Computed values

monoclinic SiGe5C4 [Cm] was studied in DFT-PBE, where its D_calc equals 5.266 g/cc, its nearest-neighbor distance averaged over all atoms equals 1.936 angstrom, its a equals 19.22 angstrom, its lattice parameter b equals 3.064 angstrom, its unit-cell parameter c equals 4.841 angstrom and its interaxial angle β in the conventional cell equals 103.6 °.
Mn2Co3Ni3 [P-4m2] was studied in PW91 (remark: doubtful: it includes the strain energy of another functional's geometry), where its formation energy equals -0.01 eV/atom.
Within DFT-HSE06, monoclinic InAl3As4 [Cc] is found to have a theoretical band-gap energy of 2.07 eV.
The neutral oxygen vacancy (site 5 of 6) in orthorhombic Pb3ZrTi2O9 [Pmm2] (30-atom cell, μi = μi(pure element)) was studied in LAK (remark: doubtful: it includes the strain energy of another functional's geometry), where its ΔEf equals 5.80 eV.
Within DFT-PBE, monoclinic Pb2SnS2Se [Cm] is found to have a minimum interatomic distance of 2.780 angstrom.
The (110) surface of HgTe [F-43m] (6.9 Å film) was studied in MS2, where its valence band maximum below the vacuum level equals 4.98 eV. When HgTe (F-43m) is measured, the ionisation energy is 5.5 eV (photoelectric threshold).
Within DFT-PBE, the (001) surface of CoWP [Pnma] (10.0 Å film) is found to have a mean density of states in a window of roughly ±0.2 eV centred on EF of 0.642 states/eV per atom.
Within DFT-PBE, hexagonal FeNi(11-20) [P-6m2] (thickness t = 7.6 Å) is found to have a nearest-neighbor distance averaged over all atoms of 2.444 angstrom, a height difference between the highest and lowest nuclei in the film of 6.180 angstrom and a minimum interatomic distance of 2.440 angstrom.
Within DFT-PBE, sodium replacing zirconium in hexagonal HfZr [P-6m2] (1 in every 18 substituted) is found to have a ΔE_sub of 1.69 eV.
rhombohedral CdMnTe2 [R3m] was studied in SevenNet-l3i5 (machine-learned potential) (remark: not the ground state), where its volume per atom equals 34.1 Å3/atom.
Within DFT-PBEsol, trigonal Hg2SSe(11-20) [P3m1] (thickness t = 4.3 Å) is found to have an EA of 4.08 eV.
orthorhombic Cu2GaAlO4(001) [Pnnm] (thickness t = 7.3 Å) was studied in DFT-PBE, where its theoretical band-gap energy equals 0.86 eV. In the lab, bulk CuAl0.5Ga0.5O2 (alloy, R-3m) shows a band gap of 2.84 eV (optical absorption).
Within HSEsol, the (100) surface of BaZnOS [Cmcm] (5.9 Å film) is found to have a theoretical band-gap energy of 3.22 eV. In the lab, bulk BaZnOS (Cmcm) shows a band gap of 3.9 eV (powder, diffuse reflectance).
Within DFT-PBEsol, the (110) surface of HfTiO4 [I41/amd] (9.5 Å film) is found to have a surface formation energy of 0.98 J m⁻².
Within DFT-PBEsol, Mg4ZnO5 [I4/mmm] is found to have a bulk modulus B0 of 166 GPa.
Within HSE06@PBE, orthorhombic Na3Sb [Cmcm] (with -1.2% equibiaxial strain applied parallel to (11-20)) is found to have a theoretical maximum gap around the Fermi energy of 1.173 eV and a theoretical E_LUMO − E_HOMO of 1.173 eV. Measurements on unstrained Na3Sb (α, P63/mmc) find a band gap of 1.1 eV.
Within SevenNet-l3i5+D3(BJ) (machine-learned potential), orthorhombic Bi2SnGeO7 [Imma] is found to have a bulk modulus B0 of 180 GPa.
Within HSE06@PBE, a nanosheet of rhombohedral BiSbSeTe2 [R3m] (3-layer) is found to have a theoretical direct band gap of 0.498 eV.
Within DFT-PBE, cubic Be4PdZn [F-43m] is found to have a mean density of states in a window of roughly ±0.4 eV centred on EF of 0.178 states/eV per atom.
Within DFT (LDA), TiGeO4 [I41/a] is found to have a theoretical direct band gap of 2.619 eV.
A (001)-oriented slab of WSi2 (t ≈ 12 Å, outermost Si atoms replaced with Ge) was studied in PBE+SOC, where its vacuum work function equals 4.54 eV.
orthorhombic HfZr2N3(010) [Pmmn] (thickness t = 6.9 Å) was studied in DFT-r2SCAN (remark: doubtful), where its mean density of states in a window of roughly ±0.2 eV centred on EF equals 0.306 states/eV per atom.
Within DFT-PBE, orthorhombic MnP(100) [Pnma] (thickness t = 10.3 Å) (remark: doubtful: it includes the strain energy of another functional's geometry) is found to have a surface formation energy of 2.44 J m⁻².
Chlorine replacing selenium (site 1 of 3) in rhombohedral Mg4SSe3 [R3m] (1 in every 12 substituted) was studied in SevenNet-l3i5 (machine-learned potential), where its ΔE_sub equals -0.35 eV.
Within SCAN, a nanosheet of rhombohedral CdCl2 [R-3m] (2-layer) (remark: doubtful) is found to have a hole eff. mass (directional harmonic avg.) of 1.116 m₀.
The neutral boron interstitial in C15 HfZn2 [Fd-3m] (calculated in a cell of 24 atoms) was studied in DFT-r2SCAN, where its mean density of states in a window of roughly ±0.4 eV centred on EF equals 0.709 states/eV per atom.
rhombohedral AgCoO2 [R-3m] was studied in DFT-PBEsol, where its volume per atom equals 10.7 Å3/atom.
A nanosheet of SiSe2 was studied in DFT-r2SCAN, where its EA equals 3.11 eV.
Within SevenNet-l3i5 (machine-learned potential), rhombohedral YAlO3 [R32] is found to have a Hill-averaged shear modulus GH of 70.81 GPa, a VRH-averaged elastic modulus E of 185.5 GPa, a c11 of 290.9 GPa, a c12 of 142.2 GPa, a c13 of 104.6 GPa and a c33 of 211.9 GPa.
The (10-10) surface of CoNi2Si6 [P-3m1] (6.5 Å film) was studied in DFT-PBEsol, where its theoretical band-gap energy equals 0.00 eV.
orthorhombic Ti2HgSn(110) [Pmmm] (thickness t = 9.7 Å) was studied in DFT (LDA), where its vacuum work function equals 4.50 eV.
Within PET-OMat-S (machine-learned potential), monoclinic Ge3Si6C [Cm] is found to have a frequency of the lowest Γ-point optical mode (negative values denote imaginary frequencies) of 101.9 cm-1.